Computed values

According to HSEsol, orthorhombic ordered GaP<sub>0.75</sub>As<sub>0.25</sub> [Amm2] (1.5 GPa) has a calculated smallest direct gap of 2.011 eV.
In the lab, CdIn2Te4 (I-4) shows a smallest direct gap of 1.25 eV (293 K, unpolarized, optical absorption). At the HSE06 hybrid DFT level, defect chalcopyrite cadmium indium telluride shows a calculated smallest direct gap of 1.564 eV.
According to PET-MAD-S 1.6+D3(BJ) (machine-learned potential), LaOBiS2 [P4/nmm] (-0.75% uniaxial strain along [110]) has a volume of 22.3 Å³/atom.
At the GGA-PBEsol level, WMoO6 [P4mm] (-1% biaxial strain in the (001) plane) shows an energy relative to the unstrained cell of 3.920 meV/atom and a mean in-plane stress, positive in tension of -4.236 GPa.
According to MACE-MPA-0 (machine-learned potential), tetragonal KNa<sub>2</sub>AgO<sub>2</sub> [I4mm] has a volume of 19.2 Å³/atom.
According to PBE+D3(BJ), monoclinic SnPtS<sub>2</sub>Se<sub>2</sub> [P2/m] has a shear modulus (Hill average) of 27.57 GPa and a Young's modulus (Hill average) of 68.23 GPa.
According to r²SCAN+rVV10, MnCrAl2 [Fm-3m] (on the lattice of MnCrGa2) has a net moment of 1.18 μB/atom.
According to PBE+D3(BJ), rhombohedral LuTlPI [R3m] (remark: without LO-TO splitting) has a top optical phonon of 263 cm-1.
At the PBE0@PBE level, orthorhombic SnGe<sub>2</sub>SiO<sub>8</sub> [Pmmm] (under biaxial strain of +1.5% in the (001) plane) shows a calculated band gap of 3.50 eV.
According to MS2, tetragonal Cu<sub>2</sub>FCl [P4/mmm] (remark: doubtful) has a density of states within about 0.2 eV of the Fermi level of 0.039 states/eV per atom.
At the HSE06@PBE level, Ge2SeTe [R-3m] shows a calculated band gap of 0.61 eV.
At the r2SCAN meta-GGA level, cubic ErCuSn [F-43m] shows a density of states within about 0.2 eV of the Fermi level of 2.360 states/eV per atom, a mean Fermi velocity of 0.394 10⁵ m/s, a spin polarisation near the Fermi level of -94.60 % and a largest spin moment on one atom of 2.846 μB.
At the GGA-PBEsol level, rhombohedral LiBiCl<sub>6</sub> [R-3] (uniaxial strain ∥ [0001]: +1%) shows a lowest optical phonon at the zone centre (negative if imaginary) of 66.49 cm⁻¹.
At the PET-OMat-S (machine-learned potential) level, monoclinic Na<sub>2</sub>HPO<sub>4</sub> (disodium phosphate) [P2<sub>1</sub>] (uniaxial strain ∥ [010]: -0.5%) shows a volume of 11.9 Å³/atom.
In experiments on SrTiO3 (Pm-3m), the band gap is 3.25 eV (cubic perovskite). According to GW (G0W0@PBE), cubic STO has a calculated band gap of 3.20 eV.
At the GGA-PBE level, hexagonal TaVN<sub>2</sub> [P-6] shows a volume of 10.6 Å³/atom.
According to GGA-PBEsol, cubic K<sub>2</sub>AuGaCl<sub>6</sub> [Fm-3m] has a volume of 25.0 Å³/atom.
At the GGA-PBE level, tetragonal TiWO<sub>5</sub> [I4mm] (3 GPa) shows a lattice constant a of 5.152 Å, a density of 4.275 g/cm³, a mean distance to the nearest neighbour of 1.844 Å and a mean distance from the Ti site to its 5 nearest neighbours of 1.885 Å.
According to PET-OMat-S (machine-learned potential), orthorhombic LaSi<sub>6</sub> [Cmcm] has an energy of formation of -0.15 eV/atom.
According to MACE-MPA-0 (machine-learned potential), ZrGe3O8 [Cmmm] has a volume of 10.6 Å³/atom.
According to SevenNet-l3i5 (machine-learned potential), tetragonal InAgSe [P4/mmm] has a volume of 30.2 Å³/atom.
At the r2SCAN meta-GGA level, orthorhombic Ca<sub>2</sub>Cr<sub>2</sub>O<sub>5</sub> [Pbam] (remark: not the ground state) shows an energy of formation of -2.68 eV/atom.
According to HSE06 hybrid DFT, cubic KNbCl<sub>6</sub> (potassium hexachloroniobate(V)) [F-43m] (under biaxial strain of +1.6% in the (001) plane) has a calculated band gap of 3.03 eV.
According to GGA-PBE, merenskyite (palladium ditelluride) (under biaxial strain of +1.2% in the (0001) plane) (remark: without LO-TO splitting) has a top optical phonon of 174 cm-1.
According to GGA-PBE, rhombohedral HgCuSTe [R3m] has a density of states within about 0.2 eV of the Fermi level of 0.614 states/eV per atom.
According to GGA-PBE, hexagonal LaNi<sub>6</sub>Sn<sub>6</sub> [P6/mmm] has a largest spin moment on one atom of 0.000 μB.
According to PET-OMat-S (machine-learned potential), Ir3AuAlB7 [Pm] has an energy of formation of 0.07 eV/atom.
Experiment gives unstrained Co2P (Pnma) a volume of 10.92 Å³/atom (diffraction). According to GGA-PBEsol, Co2P [Pnma] (-2.25% uniaxial strain along [001]) has a volume of 10.2 Å³/atom.
In the lab, unstrained LaTaN2O (monoclinic perovskite, C2/m) shows a band gap of 1.95 eV (powder, UV-vis diffuse reflectance). According to HSE06@PBE, orthorhombic LaTaN<sub>2</sub>O [Fmmm] (uniaxial strain ∥ [010]: -1%) has a calculated band gap of 1.90 eV.
At the GGA-PBEsol level, Sr2HfSnO6 [C2/m] (at 4 GPa) (remark: without LO-TO splitting) shows a top optical phonon of 811 cm-1.
At the MS2 level, a two-dimensional crystal of SbBiSe<sub>2</sub>Te shows a calculated smallest direct gap of 1.256 eV.
According to PBE+D3(BJ), trigonal V<sub>3</sub>S<sub>4</sub>Se<sub>2</sub> [P-3m1] (uniaxial strain ∥ [11-20]: +0.5%) has a spin polarisation near the Fermi level of 0.61 %, a largest spin moment on one atom of 0.431 μB, an energy relative to the unstrained cell of 0.062 meV/atom and a uniaxial stress, positive in tension of 0.709 GPa.